DFT results

1. PbICl (space group No. 164): r²SCAN+rVV10 volume per atom 36.1 Å³/atom
2. KLaIr4Ga4 (space group No. 123): DFT (PBE) volume per atom 19.7 Å³/atom
3. Mg2Ni4Cu2B (space group I4/mmm): DFT (r2SCAN) volume per atom 11.6 Å³/atom
4. TlSn2O2Br (space group No. 63): HSE06+D3 volume per atom 25.2 Å³/atom
5. MgO2 (space group Pa-3): DFT (r2SCAN) volume per atom 9.4 Å³/atom
6. NiPtO4 (space group P2/c): r²SCAN+rVV10 volume per atom 10.6 Å³/atom
7. Ba4Al2Hf2O11 (space group No. 166): DFT (r2SCAN) volume per atom 15.0 Å³/atom
8. Ti4Ta2Ga2C5 (space group No. 164): DFT (r2SCAN) volume per atom 12.3 Å³/atom
9. In2O3 (space group No. 164): r²SCAN+rVV10 volume per atom 12.2 Å³/atom [observed: In2O3 (R-3c): volume 12.61 Å³/atom (diffraction)]
10. CsCo3O6 (space group No. 162): DFT (r2SCAN) volume per atom 14.4 Å³/atom
11. Tb5Ni2In (space group No. 65): DFT (r2SCAN) volume per atom 25.4 Å³/atom
12. Rb2CaH4 (space group I4/mmm): DFT (r2SCAN) volume per atom 21.2 Å³/atom [observed: volume 21.43 Å³/atom (diffraction)]
13. BaTa2O6 (space group Amm2): DFT (r2SCAN) volume per atom 14.7 Å³/atom
14. AcOs2B2 (space group No. 70): DFT (r2SCAN) volume per atom 16.0 Å³/atom
15. Na2ThF6 (space group No. 150): DFT (r2SCAN) volume per atom 13.0 Å³/atom
16. RbSnTeCl (space group Pmn21): hybrid DFT (HSE06) volume per atom 35.8 Å³/atom